compound  space group  system  experiment  theory  remark  result
BaSrBiI  R3m  temperature: 300  -  Boltzmann equation in r2SCAN+rVV10  -  mean κ_lat at T = 300 K obtained by solving the phonon Boltzmann equation with r2SCAN force constants 1.04 W/m·K; lattice thermal conductivity along the least conductive direction at 300 K (BTE, r2SCAN) 0.78 W/m·K; ratio of κL in the most conductive direction to that in the least conductive at 300 K (Boltzmann transport, r²SCAN) 1.49; mean relative spectral width of the phonon modes at 300 K from Boltzmann transport theory at the r²SCAN level 2.96 %; wave-like tunneling fraction of the lattice thermal conductivity at 300 K from the Boltzmann transport equation with r2SCAN 5.29 %
Cu4TiSe4  R3m  temperature: 300  -  Boltzmann equation in r2SCAN  -  mean κ_lat at T = 300 K obtained by solving the phonon Boltzmann equation with r2SCAN force constants 1.98 W/m·K; lattice thermal conductivity along the least conductive direction at 300 K (BTE, r2SCAN) 1.60 W/m·K; ratio of κL in the most conductive direction to that in the least conductive at 300 K (Boltzmann transport, r²SCAN) 1.35; mean relative spectral width of the phonon modes at 300 K from Boltzmann transport theory at the r²SCAN level 4.44 %; wave-like tunneling fraction of the lattice thermal conductivity at 300 K from the Boltzmann transport equation with r2SCAN 5.92 %
RuSb2Te  P2_1/c  temperature: 300, grain: 50  RuSb2Te (alloy, Im-3): thermal conductivity = 2.8 W/(m K) (295 K, less the electrons' part, measured total less Wiedemann-Franz part)  Boltzmann equation in r2SCAN  -  mean κ_lat at T = 300 K obtained by solving the phonon Boltzmann equation with r2SCAN force constants 10.35 W/m·K; lattice thermal conductivity along the least conductive direction at 300 K (BTE, r2SCAN) 9.86 W/m·K; ratio of κL in the most conductive direction to that in the least conductive at 300 K (Boltzmann transport, r²SCAN) 1.11; mean relative spectral width of the phonon modes at 300 K from Boltzmann transport theory at the r²SCAN level 0.30 %; wave-like tunneling fraction of the lattice thermal conductivity at 300 K from the Boltzmann transport equation with r2SCAN 1.48 %; r2SCAN orientationally averaged lattice thermal conductivity κ_lat for 50 nm grains at 300 K 3.3 W/m·K
Mg3CdSb8  C222  temperature: 300  -  Boltzmann equation in r2SCAN+rVV10  -  mean κ_lat at T = 300 K obtained by solving the phonon Boltzmann equation with r2SCAN force constants 2.11 W/m·K; lattice thermal conductivity along the least conductive direction at 300 K (BTE, r2SCAN) 1.59 W/m·K; ratio of κL in the most conductive direction to that in the least conductive at 300 K (Boltzmann transport, r²SCAN) 1.65; mean relative spectral width of the phonon modes at 300 K from Boltzmann transport theory at the r²SCAN level 1.33 %; wave-like tunneling fraction of the lattice thermal conductivity at 300 K from the Boltzmann transport equation with r2SCAN 3.54 %
NaCl-type MgTe  -  temperature: 300  -  Boltzmann equation in r2SCAN+rVV10  -  mean κ_lat at T = 300 K obtained by solving the phonon Boltzmann equation with r2SCAN force constants 5.14 W/m·K; lattice thermal conductivity along the least conductive direction at 300 K (BTE, r2SCAN) 5.14 W/m·K; ratio of κL in the most conductive direction to that in the least conductive at 300 K (Boltzmann transport, r²SCAN) 1.00; mean relative spectral width of the phonon modes at 300 K from Boltzmann transport theory at the r²SCAN level 7.06 %; wave-like tunneling fraction of the lattice thermal conductivity at 300 K from the Boltzmann transport equation with r2SCAN 2.04 %
BeSiN2  P-4m2  temperature: 300, grain: 2  -  Boltzmann equation in r2SCAN  -  mean κ_lat at T = 300 K obtained by solving the phonon Boltzmann equation with r2SCAN force constants 271.51 W/m·K; lattice thermal conductivity along the least conductive direction at 300 K (BTE, r2SCAN) 173.10 W/m·K; ratio of κL in the most conductive direction to that in the least conductive at 300 K (Boltzmann transport, r²SCAN) 1.85; mean relative spectral width of the phonon modes at 300 K from Boltzmann transport theory at the r²SCAN level 0.13 %; wave-like tunneling fraction of the lattice thermal conductivity at 300 K from the Boltzmann transport equation with r2SCAN 0.03 %; r2SCAN-BTE mean phonon thermal conductivity κph at 300 K with 2 nm grains 5.54 W/m·K
FeAl2N3  I-4m2  temperature: 300  -  Boltzmann equation in r2SCAN  without scattering by spins  mean κ_lat at T = 300 K obtained by solving the phonon Boltzmann equation with r2SCAN force constants 124.82 W/m·K; lattice thermal conductivity along the least conductive direction at 300 K (BTE, r2SCAN) 92.80 W/m·K; ratio of κL in the most conductive direction to that in the least conductive at 300 K (Boltzmann transport, r²SCAN) 1.52
α-SnSe  -  temperature: 300  thermal conductivity = 1.8 W/(m K) (Pnma, single crystal, 298 K, lattice part, near-stoichiometric crystal)  Boltzmann equation in r2SCAN+rVV10  -  mean κ_lat at T = 300 K obtained by solving the phonon Boltzmann equation with r2SCAN force constants 1.83 W/m·K; lattice thermal conductivity along the least conductive direction at 300 K (BTE, r2SCAN) 1.05 W/m·K; ratio of κL in the most conductive direction to that in the least conductive at 300 K (Boltzmann transport, r²SCAN) 2.56; mean relative spectral width of the phonon modes at 300 K from Boltzmann transport theory at the r²SCAN level 1.80 %; wave-like tunneling fraction of the lattice thermal conductivity at 300 K from the Boltzmann transport equation with r2SCAN 5.00 %
HgIn2O4  Fd-3m  temperature: 300, grain: 20  -  Boltzmann equation in r2SCAN+rVV10  -  mean κ_lat at T = 300 K obtained by solving the phonon Boltzmann equation with r2SCAN force constants 4.13 W/m·K; lattice thermal conductivity along the least conductive direction at 300 K (BTE, r2SCAN) 4.13 W/m·K; ratio of κL in the most conductive direction to that in the least conductive at 300 K (Boltzmann transport, r²SCAN) 1.00; mean relative spectral width of the phonon modes at 300 K from Boltzmann transport theory at the r²SCAN level 2.23 %; wave-like tunneling fraction of the lattice thermal conductivity at 300 K from the Boltzmann transport equation with r2SCAN 10.58 %; r²SCAN+rVV10 κl,avg at T = 300 K and grain size d = 20 nm 2.58 W/m·K
MgSi9C9  P3m1  temperature: 300  -  Boltzmann equation in r2SCAN  -  mean κ_lat at T = 300 K obtained by solving the phonon Boltzmann equation with r2SCAN force constants 102.24 W/m·K; lattice thermal conductivity along the least conductive direction at 300 K (BTE, r2SCAN) 45.15 W/m·K; ratio of κL in the most conductive direction to that in the least conductive at 300 K (Boltzmann transport, r²SCAN) 2.90; mean relative spectral width of the phonon modes at 300 K from Boltzmann transport theory at the r²SCAN level 0.22 %; wave-like tunneling fraction of the lattice thermal conductivity at 300 K from the Boltzmann transport equation with r2SCAN 0.22 %
SrCa2Co3N3  Cmmm  temperature: 300  -  Boltzmann equation in r2SCAN  without scattering by spins  mean κ_lat at T = 300 K obtained by solving the phonon Boltzmann equation with r2SCAN force constants 26.74 W/m·K; lattice thermal conductivity along the least conductive direction at 300 K (r2SCAN) 6.36 W/m·K; κph anisotropy (most conductive over least conductive direction) at T = 300 K in r2SCAN 10.1
orthorhombic CaGeO3 perovskite  -  temperature: 300, grain: 20  -  Boltzmann equation in r2SCAN  -  mean κ_lat at T = 300 K obtained by solving the phonon Boltzmann equation with r2SCAN force constants 9.05 W/m·K; lattice thermal conductivity along the least conductive direction at 300 K (BTE, r2SCAN) 8.57 W/m·K; ratio of κL in the most conductive direction to that in the least conductive at 300 K (Boltzmann transport, r²SCAN) 1.12; mean relative spectral width of the phonon modes at 300 K from Boltzmann transport theory at the r²SCAN level 2.05 %; wave-like tunneling fraction of the lattice thermal conductivity at 300 K from the Boltzmann transport equation with r2SCAN 9.09 %; r2SCAN orientationally averaged lattice thermal conductivity κ_lat for 20 nm grains at 300 K 4.4 W/m·K
BaNiO3  P63cm  temperature: 300  -  Boltzmann equation in r2SCAN  -  mean κ_lat at T = 300 K obtained by solving the phonon Boltzmann equation with r2SCAN force constants 14.25 W/m·K; lattice thermal conductivity along the least conductive direction at 300 K (r2SCAN) 2.58 W/m·K; κph anisotropy (most conductive over least conductive direction) at T = 300 K in r2SCAN 14.6; r2SCAN average phonon linewidth-to-frequency ratio at 300 K 1.5 %; wave-like tunneling fraction of the lattice thermal conductivity at 300 K from the Boltzmann transport equation with r2SCAN 6.03 %
Ge4SiTe5  R3m  temperature: 300  -  Boltzmann equation in r2SCAN+rVV10  -  mean κ_lat at T = 300 K obtained by solving the phonon Boltzmann equation with r2SCAN force constants 2.83 W/m·K; lattice thermal conductivity along the least conductive direction at 300 K (BTE, r2SCAN) 1.54 W/m·K; ratio of κL in the most conductive direction to that in the least conductive at 300 K (Boltzmann transport, r²SCAN) 2.25; mean relative spectral width of the phonon modes at 300 K from Boltzmann transport theory at the r²SCAN level 1.71 %; wave-like tunneling fraction of the lattice thermal conductivity at 300 K from the Boltzmann transport equation with r2SCAN 8.85 %
HfZrS6  Pm  temperature: 300  -  Boltzmann equation in r2SCAN+rVV10  -  mean κ_lat at T = 300 K obtained by solving the phonon Boltzmann equation with r2SCAN force constants 10.69 W/m·K; minimum over directions of the lattice thermal conductivity (LTC) at 300 K using r²SCAN with a dispersion correction 1.48 W/m·K; ratio of κL in the most conductive direction to that in the least conductive at 300 K (Boltzmann transport, r²SCAN) 13.86; r2SCAN+vdW average phonon linewidth-to-frequency ratio at 300 K 1.2 %; wave-like tunneling fraction of the lattice thermal conductivity at 300 K from the Boltzmann transport equation with r2SCAN 1.06 %
Zn4Be13S16  C2  temperature: 300  -  Boltzmann equation in r2SCAN  -  mean κ_lat at T = 300 K obtained by solving the phonon Boltzmann equation with r2SCAN force constants 19.24 W/m·K; r2SCAN average phonon linewidth-to-frequency ratio at 300 K 0.9 %; wave-like tunneling fraction of the lattice thermal conductivity at 300 K from the Boltzmann transport equation with r2SCAN 4.07 %
RbSrAsO3  P213  temperature: 300  -  Boltzmann equation in r2SCAN  -  mean κ_lat at T = 300 K obtained by solving the phonon Boltzmann equation with r2SCAN force constants 0.78 W/m·K; lattice thermal conductivity along the least conductive direction at 300 K (BTE, r2SCAN) 0.78 W/m·K; ratio of κL in the most conductive direction to that in the least conductive at 300 K (Boltzmann transport, r²SCAN) 1.00; mean relative spectral width of the phonon modes at 300 K from Boltzmann transport theory at the r²SCAN level 5.83 %; wave-like tunneling fraction of the lattice thermal conductivity at 300 K from the Boltzmann transport equation with r2SCAN 28.73 %
GeSiAs  R-3m  temperature: 300  -  Boltzmann equation in r2SCAN+D4  -  mean κ_lat at T = 300 K obtained by solving the phonon Boltzmann equation with r2SCAN force constants 38.10 W/m·K; minimum over directions of the lattice thermal conductivity (LTC) at 300 K using r²SCAN with a dispersion correction 3.37 W/m·K; ratio of κL in the most conductive direction to that in the least conductive at 300 K (Boltzmann transport, r²SCAN) 16.47; r2SCAN+vdW average phonon linewidth-to-frequency ratio at 300 K 0.4 %; wave-like tunneling fraction of the lattice thermal conductivity at 300 K from the Boltzmann transport equation with r2SCAN 0.00 %
RbGaSb4  Pnma  temperature: 300  -  Boltzmann equation in r2SCAN+rVV10  -  mean κ_lat at T = 300 K obtained by solving the phonon Boltzmann equation with r2SCAN force constants 1.68 W/m·K; lattice thermal conductivity along the least conductive direction at 300 K (BTE, r2SCAN) 0.73 W/m·K; ratio of κL in the most conductive direction to that in the least conductive at 300 K (Boltzmann transport, r²SCAN) 4.85; mean relative spectral width of the phonon modes at 300 K from Boltzmann transport theory at the r²SCAN level 1.09 %; wave-like tunneling fraction of the lattice thermal conductivity at 300 K from the Boltzmann transport equation with r2SCAN 4.38 %
Al4GeO8  P-4m2  temperature: 300  -  Boltzmann equation in r2SCAN  -  mean κ_lat at T = 300 K obtained by solving the phonon Boltzmann equation with r2SCAN force constants 32.78 W/m·K; lattice thermal conductivity along the least conductive direction at 300 K (r2SCAN) 31.3 W/m·K; ratio of κL in the most conductive direction to that in the least conductive at 300 K (Boltzmann transport, r²SCAN) 1.07; mean relative spectral width of the phonon modes at 300 K from Boltzmann transport theory at the r²SCAN level 0.63 %; wave-like tunneling fraction of the lattice thermal conductivity at 300 K from the Boltzmann transport equation with r2SCAN 1.04 %
Hg2W3MoSe6S2  P-3m1  temperature: 300  -  Boltzmann equation in r2SCAN+rVV10  -  mean κ_lat at T = 300 K obtained by solving the phonon Boltzmann equation with r2SCAN force constants 7.59 W/m·K; mean relative spectral width of the phonon modes at 300 K from Boltzmann transport theory at the r²SCAN level 5.80 %; wave-like tunneling fraction of the lattice thermal conductivity at 300 K from the Boltzmann transport equation with r2SCAN 3.00 %
LuPaO4  R-3m  temperature: 300  -  Boltzmann equation in r2SCAN  -  mean κ_lat at T = 300 K obtained by solving the phonon Boltzmann equation with r2SCAN force constants 7.20 W/m·K; lattice thermal conductivity along the least conductive direction at 300 K (BTE, r2SCAN) 6.89 W/m·K; ratio of κL in the most conductive direction to that in the least conductive at 300 K (Boltzmann transport, r²SCAN) 1.07; mean relative spectral width of the phonon modes at 300 K from Boltzmann transport theory at the r²SCAN level 3.12 %; wave-like tunneling fraction of the lattice thermal conductivity at 300 K from the Boltzmann transport equation with r2SCAN 7.52 %
BaNd2BeO5  I4/mcm  temperature: 300  -  Boltzmann equation in r2SCAN  -  mean κ_lat at T = 300 K obtained by solving the phonon Boltzmann equation with r2SCAN force constants 5.45 W/m·K; lattice thermal conductivity along the least conductive direction at 300 K (r2SCAN) 5.20 W/m·K; ratio of κL in the most conductive direction to that in the least conductive at 300 K (Boltzmann transport, r²SCAN) 1.16; mean relative spectral width of the phonon modes at 300 K from Boltzmann transport theory at the r²SCAN level 1.98 %; wave-like tunneling fraction of the lattice thermal conductivity at 300 K from the Boltzmann transport equation with r2SCAN 7.82 %
Sr3BN3  P4/mmm  temperature: 300  -  Boltzmann equation in r2SCAN  -  mean κ_lat at T = 300 K obtained by solving the phonon Boltzmann equation with r2SCAN force constants 4.79 W/m·K; lattice thermal conductivity along the least conductive direction at 300 K (BTE, r2SCAN) 3.32 W/m·K; ratio of κL in the most conductive direction to that in the least conductive at 300 K (Boltzmann transport, r²SCAN) 1.67; mean relative spectral width of the phonon modes at 300 K from Boltzmann transport theory at the r²SCAN level 2.68 %; wave-like tunneling fraction of the lattice thermal conductivity at 300 K from the Boltzmann transport equation with r2SCAN 3.46 %
PtI2  Pnnm  temperature: 300  -  Boltzmann equation in r2SCAN+rVV10  relaxed again to an a axis 6% shorter than its try's  mean κ_lat at T = 300 K obtained by solving the phonon Boltzmann equation with r2SCAN force constants 2.15 W/m·K; lattice thermal conductivity along the least conductive direction at 300 K (BTE, r2SCAN) 0.36 W/m·K; ratio of κL in the most conductive direction to that in the least conductive at 300 K (Boltzmann transport, r²SCAN) 15.75; mean relative spectral width of the phonon modes at 300 K from Boltzmann transport theory at the r²SCAN level 3.47 %; wave-like tunneling fraction of the lattice thermal conductivity at 300 K from the Boltzmann transport equation with r2SCAN 2.54 %
Cu2TiSe3  C222  temperature: 300  -  Boltzmann equation in r2SCAN+rVV10  -  mean κ_lat at T = 300 K obtained by solving the phonon Boltzmann equation with r2SCAN force constants 1.48 W/m·K; lattice thermal conductivity along the least conductive direction at 300 K (BTE, r2SCAN) 0.77 W/m·K; ratio of κL in the most conductive direction to that in the least conductive at 300 K (Boltzmann transport, r²SCAN) 2.62; mean relative spectral width of the phonon modes at 300 K from Boltzmann transport theory at the r²SCAN level 5.29 %; wave-like tunneling fraction of the lattice thermal conductivity at 300 K from the Boltzmann transport equation with r2SCAN 8.82 %
Ti5V2O13  P-1  temperature: 300  -  Boltzmann equation in r2SCAN  without scattering by spins  mean κ_lat at T = 300 K obtained by solving the phonon Boltzmann equation with r2SCAN force constants 3.68 W/m·K; lattice thermal conductivity along the least conductive direction at 300 K (BTE, r2SCAN) 2.90 W/m·K; ratio of κL in the most conductive direction to that in the least conductive at 300 K (Boltzmann transport, r²SCAN) 1.47
rutile GeO2  P42/mnm  temperature: 300  GeO2 (P42/mnm): thermal conductivity = 52.9 W/(m K) (film, 1100 nm, along c, 300 K, time-domain thermoreflectance)  Boltzmann equation in r2SCAN+rVV10  -  mean κ_lat at T = 300 K obtained by solving the phonon Boltzmann equation with r2SCAN force constants 49.58 W/m·K; minimum over directions of the lattice thermal conductivity (LTC) at 300 K using r²SCAN with a dispersion correction 41.9 W/m·K; ratio of κL in the most conductive direction to that in the least conductive at 300 K (Boltzmann transport, r²SCAN) 1.55; mean relative spectral width of the phonon modes at 300 K from Boltzmann transport theory at the r²SCAN level 0.80 %; wave-like tunneling fraction of the lattice thermal conductivity at 300 K from the Boltzmann transport equation with r2SCAN 1.00 %